Formula, Space group, Case, Theory, Result, expt.
orthorhombic Mn₃Al₂Ge, #65, -, r²SCAN, 1/α at 30.4 nm (TDDFT) 38.7 nm; 1/α at 58.4 nm (TDDFT) 19.7 nm; TDDFT reflectance at 30.4 nm 0.20 %; TDDFT reflectance at 58.4 nm 8.1 %, -
orthorhombic calcium orthogermanate (Ca₂GeO₄), #62, -, PBE0, atomic volume 14 Å^3/atom, "volume = 14.46 Å³/atom (295 K, diffraction)"
tetragonal ordered Mg₀.₂Hg₀.₈Te, #119, -, HISS, "calculated HISS band gap 0.71 eV; calculated smallest vertical gap relative to the band gap E_g, both from HISS 0.00 eV", -
ErMgAg, P-62m, -, r²SCAN, theoretical density 7.28 g/cm^3; energy relative to competing phases -29 meV/atom; DOS at the Fermi level 0.76 per eV per atom, -
monoclinic ThTa₂O₇, #12, "gap: G0W0, wavelength: 589, thickness: 500", "r2SCAN with independent particles and G0W0's gap, at 589 nm", sub-direct-gap refractive index n(589 nm) 2.155; Δn at 589 nm (for hν < direct E_g) 0.103, -
monoclinic PtTh₃Te₂, #12, -, r2SCAN+rVV10, magnetization M 0.0 μB per atom, -
orthorhombic Hf₄InC₂, #63, -, r²SCAN, theoretical density 12.17 g/cm^3; energy relative to competing phases 112 meV/atom; atomisation energy per atom 6.84 eV/atom; DOS at the Fermi level 0.41 per eV per atom, -
orthorhombic YBiTe, #62, -, r2SCAN+rVV10, magnetization M 0.0 μB per atom, -
monoclinic CuAlTeSe, #9, -, DD-RSH-CAM with spin-orbit coupling, calculated excess of the smallest direct bandgap over the fundamental bandgap at the DD-RSH-CAM level 0.00 eV, -
TmNiSi2, Cmcm, -, r²SCAN, formation enthalpy -0.9 eV/atom, -
tetragonal Cs₃MnH₅, #140, -, r²SCAN, compression modulus 13 GPa, -
triclinic Mn₃Fe₄(PO₄)₆, #2, -, r2SCAN+U, atomic volume 12 Å^3/atom, -